With PBE, we obtain for Ce4AuCdCu2 [Pmmm] a ρ of 9.156 g/cm3, a mean nearest-neighbour distance of 2.962 Å, a lattice parameter a of 4.270 Å, a lattice parameter b of 6.465 Å, a c of 6.550 Å and an average Cd-site bond length (12 nearest neighbors) of 3.314 Å.
With LDA, we obtain for AlGaO3 [R-3, rhombohedral] an electron effective mass of 0.31 m0.
With PBE, we obtain for Co [Im-3m] (remark: doubtful: the cell is unstable against strain in DFT) a C11 of 183.9 GPa, a C12 of 214.9 GPa and a C44 of 133.4 GPa.
With HSE06@PBE, we obtain for In3AlO6 [R3, rhombohedral] (-2.4% uniaxial strain along [0001]) a calculated smallest valence-to-conduction band gap at the same k-point of 3.266 eV.
Calculations on tetragonal copper cadmium germanium selenide (-1.2% biaxial strain in the (001) plane) with r²SCAN yield an E(ε) − E(0) of 1.638 meV atom⁻¹ and an average in-plane normal stress (+ tensile, − compressive) of -0.900 GPa.
Calculations on Mg2GeSiO6 [R3, rhombohedral] with MACE-MPA-0 (machine-learned potential) yield a C44 of 85.20 GPa, a Poisson's ratio (Voigt–Reuss–Hill average) of 0.250, a vL (polycrystal) of 8.613 km s⁻¹, a speed of sound (shear waves, polycrystal) of 4.976 km s⁻¹ and an elastic Debye temperature θD of 775.1 K.
With MACE-MPA-0 (machine-learned potential), we obtain for A-type scandium sesquioxide a C44 of 99.67 GPa.
With r²SCAN, we obtain for a sheet of HfSnS2Se2 (+1% uniaxial strain in its plane, at right angles to a shortest lattice vector) (remark: doubtful) an ionization energy of 6.31 eV.
Calculations on silver gallium disulfide [Ama2, orthorhombic] with PET-OMat-S (machine-learned potential) yield an atomic volume of 22.4 Å³/atom. When AgGaS2 (I-42d) is measured, the volume is 21.30 Å³/atom (diffraction).
With r²SCAN, we obtain for rutile vanadium(IV) oxide an E_f of -2.62 eV atom⁻¹. Experiment gives VO2 (P42/mnm) a formation enthalpy of -2.46 eV/atom (tetragonal).
With LDA, we obtain for YSeH [P-6m2, hexagonal] (-1.2% uniaxial strain along [11-20]) a calculated energy band gap of 1.38 eV.
With rigid-ion Morse (force field), we obtain for zinc tin trioxide [C2/m, monoclinic] (+2% uniaxial strain along [010]) an E(ε) − E(0) of 3.462 meV atom⁻¹ and a uniaxial stress (tension positive) of 4.521 GPa.
With HSEsol, we obtain for CsNa2CuTe2 [P4mm] a calculated smallest valence-to-conduction band gap at the same k-point of 1.337 eV.
With PBE, we obtain for In4Ga2N3As3 [Cm, monoclinic] an average N-site bond length (4 nearest neighbors) of 2.221 Å.
Calculations on NaAgH2O2 [P21212, orthorhombic] (+3% uniaxial strain along [100], other dimensions held) with PBE yield an electron effective mass of 1.46 m0.
Calculations on SrCaRu2O6 [I-42m, tetragonal] with PBE yield a magnetization M of 0.38 Bohr magnetons per atom.